First-principles data

DD-r2SCANH gives Sn$_{B}$ in KBO$_{2}$ (space group R$\bar{3}$c) (1/12 substitution) (remark: doubtful) a calculated maximum gap around the Fermi energy of 4.617 eV.
rVV10 gives Y$_{Th}$ in ThOI$_{2}$ (space group R3m) (1/7 substitution) a calculated maximum gap around the Fermi energy of 1.483 eV and a calculated energy of the lowest unoccupied state relative to the highest occupied state of 0.000 eV.
DD-r2SCANH+SOC predicts that In$_{Al}$ (6-fold site) in mullite-type Bi$_{2}$Al$_{4}$O$_{9}$ (1/8 substitution) has a calculated maximum gap around the Fermi energy of 5.189 eV and a calculated energy of the lowest unoccupied state relative to the highest occupied state of 5.189 eV.
N12-SX gives Ga3Al5P5Sb3 (space group Pmm2) a calculated maximum gap around the Fermi energy of 1.407 eV and a calculated energy of the lowest unoccupied state relative to the highest occupied state of 1.407 eV.
DFT (r2SCAN) predicts that Br$_{O}$ in Sr$_{4}$IrO$_{6}$ (space group R$\bar{3}$c) (1/24 substitution) has a calculated maximum gap around the Fermi energy of 1.758 eV and a calculated energy of the lowest unoccupied state relative to the highest occupied state of 0.163 eV.
EV93 gives Sn$_{Al}$ in Ga$_{3}$AlP$_{3}$As (space group Pm) (1/4 substitution) a calculated maximum gap around the Fermi energy of 1.503 eV and a calculated energy of the lowest unoccupied state relative to the highest occupied state of 0.000 eV.
HISS predicts that Ca$_{3}$Co$_{2}$O$_{6}$ (space group R$\bar{3}$c) has a calculated maximum gap around the Fermi energy of 3.225 eV, a calculated energy of the lowest unoccupied state relative to the highest occupied state of 3.225 eV and a highest spin magnetic moment among all atomic sites of 3.164 μB. In experiments on Ca3Co2O6 (R-3c), the ordered moment is 5.25 μB (trigonal, single crystal, for Co, magnetometry). In experiments on Ca3Co2O6 (R-3c), the band gap is 1.35 eV (film, UV-visible absorption).
RS-DDH gives Na2HSI (space group P21/m) a calculated maximum gap around the Fermi energy of 5.633 eV and a calculated energy of the lowest unoccupied state relative to the highest occupied state of 5.633 eV.
hybrid DFT (HSE06) gives a neutral Zn vacancy (site 1 of 3) in Mg3CdZn3O7 (space group Cm) (28-atom cell) a calculated maximum gap around the Fermi energy of 1.247 eV, a calculated energy of the lowest unoccupied state relative to the highest occupied state of 0.680 eV, a net spin magnetization integrated over the cell of 2 μB and a highest spin magnetic moment among all atomic sites of 0.537 μB.
GFN1-xTB (tight binding) predicts that S substituting for N in B5N4P (space group I-4) (1 in 16) has a calculated maximum gap around the Fermi energy of 2.726 eV and a calculated energy of the lowest unoccupied state relative to the highest occupied state of 0.000 eV.
hybrid DFT (HSE06) gives KCuS (space group P63/mmc) a calculated maximum gap around the Fermi energy of 1.676 eV and a calculated energy of the lowest unoccupied state relative to the highest occupied state of 1.676 eV.
DFT (LDA) predicts that Sb substituting for Si (site 2 of 7) in 21R-SiC (space group R3m) (3.57% Sb) has a calculated maximum gap around the Fermi energy of 1.638 eV and a calculated energy of the lowest unoccupied state relative to the highest occupied state of 0.000 eV. As measured, undoped SiC (21R, R3m) has a band gap of 2.86 eV (4.2 K, indirect, exciton gap (exciton binding energy not added)).
hybrid DFT (HSE06) predicts that Mg$_{4}$Cd$_{4}$S$_{2}$AsTe$_{5}$ (space group P2) (middle one of the dopant pairs) has a calculated maximum gap around the Fermi energy of 1.097 eV, a calculated energy of the lowest unoccupied state relative to the highest occupied state of 0.569 eV, a net spin magnetization integrated over the cell of 1.999 μB and a highest spin magnetic moment among all atomic sites of 0.325 μB.
DFT (LDA) gives neutral Al$_{Mg}$ (4-fold site) in Mg$_{2}$GaAl$_{3}$O$_{8}$ (space group R3m) (56 atoms/cell) a calculated maximum gap around the Fermi energy of 3.433 eV and a calculated energy of the lowest unoccupied state relative to the highest occupied state of 0.000 eV.
DFT (r2SCAN) predicts that H$_{F}$ in SrPO$_{3}$F (space group P2$_{1}$/c) (1/4 substitution) has a calculated maximum gap around the Fermi energy of 6.458 eV and a calculated energy of the lowest unoccupied state relative to the highest occupied state of 6.458 eV.
hybrid DFT (HSE06) gives In$_{Ga}$ in CuGa$_{2}$AsS$_{2}$ (space group I$\bar{4}$m2) (1/10 substitution) (remark: doubtful) a calculated maximum gap around the Fermi energy of 1.145 eV.
DD-r2SCANH gives Rb replacing K in K₂HfH₆ (space group P6̄2m) (substitution level 1/12) a calculated maximum gap around the Fermi energy of 6.144 eV and a calculated energy of the lowest unoccupied state relative to the highest occupied state of 6.144 eV.
hybrid DFT (HSE06) gives neutral S$_{Pb}$ in PbCdSnS$_{3}$ (space group P3m1) (24 atoms/cell) a calculated maximum gap around the Fermi energy of 1.255 eV and a calculated energy of the lowest unoccupied state relative to the highest occupied state of 1.255 eV.
DD-RSH-CAM gives TlHgInCl6 (space group P312) a calculated maximum gap around the Fermi energy of 4.914 eV and a calculated energy of the lowest unoccupied state relative to the highest occupied state of 4.914 eV.
PBE0 predicts that scheelite SrWO4 (space group I41/a) has a calculated maximum gap around the Fermi energy of 6.798 eV and a calculated energy of the lowest unoccupied state relative to the highest occupied state of 6.798 eV.
DD-PBE0 predicts that Se$_{O}$ (6-fold site) in A-type Y$_{2}$O$_{3}$ (space group P$\bar{3}$m1) (1/27 substitution) has a calculated maximum gap around the Fermi energy of 5.608 eV and a calculated energy of the lowest unoccupied state relative to the highest occupied state of 5.608 eV. Measurements on undoped Y2O3 (Ia-3) find a band gap of 5.6 eV (approximate value).
DFT-PBEsol gives a neutral vanadium-on-Si antisite in Sr$_{3}$VSi$_{2}$O$_{8}$ (space group P$\bar{3}$m1) (42 atoms/cell) (remark: doubtful) a calculated maximum gap around the Fermi energy of 0.511 eV.
r2SCAN+rVV10 predicts that P substituting for Se in AgAlSnSe4 (space group I-4) (1 in 20) has a calculated maximum gap around the Fermi energy of 0.851 eV and a calculated energy of the lowest unoccupied state relative to the highest occupied state of 0.851 eV. When undoped AgAlSnSe4 (tetragonal) is measured, the band gap is 1.85 eV.
RS-DDH predicts that Cu substituting for Zn in Cd2ZnSSe2 (space group Cmc21) (1 in 6) has a calculated maximum gap around the Fermi energy of 0.995 eV, a calculated energy of the lowest unoccupied state relative to the highest occupied state of 0.731 eV, a net spin magnetization integrated over the cell of 1 μB and a highest spin magnetic moment among all atomic sites of 0.426 μB.